ordered Sn0.25Ge0.75 (space group I-42d), Sb substitutional on Sn, on 1 of 8 sublattice sites; DFT-PBEsol; D(E) averaged from about 0.4 eV below to about 0.4 eV above E_F 0.151 states/eV per atom
MnPt2Zn8 (space group Immm); DFT-r2SCAN (remark: not the ground state); unit-cell parameter a 4.272 Å; lattice parameter b 7.119 Å; lattice parameter c 10.53 Å; crystal density 10.05 g/cm^3; average nearest-neighbour interatomic distance 2.602 Å; closest atom–atom distance 2.587 Å
Al2 Cd1 Ir21 (space group Immm); DFT-HSE06; D(E) averaged from about 0.4 eV below to about 0.4 eV above E_F 0.575 states/eV per atom
Bi2 Ca3 Pd4 (space group C2/m); r2SCAN+SOC; D(E) averaged from about 0.4 eV below to about 0.4 eV above E_F 0.344 states/eV per atom
Co2 Fe1 Mn1 (space group I-4m2); AM05; D(E) averaged from about 0.4 eV below to about 0.4 eV above E_F 1.714 states/eV per atom; spin polarization near the Fermi level 10.08 %; largest local spin magnetic moment μ_spin 1.004 μ_B
Hf1 Sc2 Zn6 (space group P6/mmm); DFT-r2SCAN; unit-cell parameter a 7.457 Å; lattice parameter c 3.147 Å
As3 Ge3 La10 (space group P-62m), Ga substitutional on Ge, on 1 of 6 sublattice sites; DFT-HSE06 (remark: doubtful: it includes the strain energy of another functional's geometry); substitution energy 0.84 eV
Al1 Mn1 (space group P4/mmm), Sc substitutional on Mn, on 1 of 16 sublattice sites; DFT-r2SCAN (remark: doubtful: it includes the strain energy of another functional's geometry); substitution energy 0.69 eV
Cu1 Ir4 (space group I4/m), Ag substitutional on Ir, 6.25% Ag substitution; DFT-PBEsol; D(E) averaged from about 0.4 eV below to about 0.4 eV above E_F 0.913 states/eV per atom
Co1 Ga1 Ni1 Sc1 (space group F-43m); DFT-r2SCAN; unit-cell parameter a 5.995 Å
Ba2ScPd4Sb3 (space group C222); DFT-r2SCAN; unit-cell parameter a 6.577 Å; lattice parameter b 6.595 Å; lattice parameter c 11.15 Å
L10 CoPt (space group P4/mmm); PBEsol+SOC; D(E) averaged from about 0.4 eV below to about 0.4 eV above E_F 1.218 states/eV per atom; largest local spin magnetic moment μ_spin 1.860 μ_B; largest orbital moment magnitude on any atom 0.099 μ_B [measured: ordered moment 1.7 μB (for Co, on a powder)]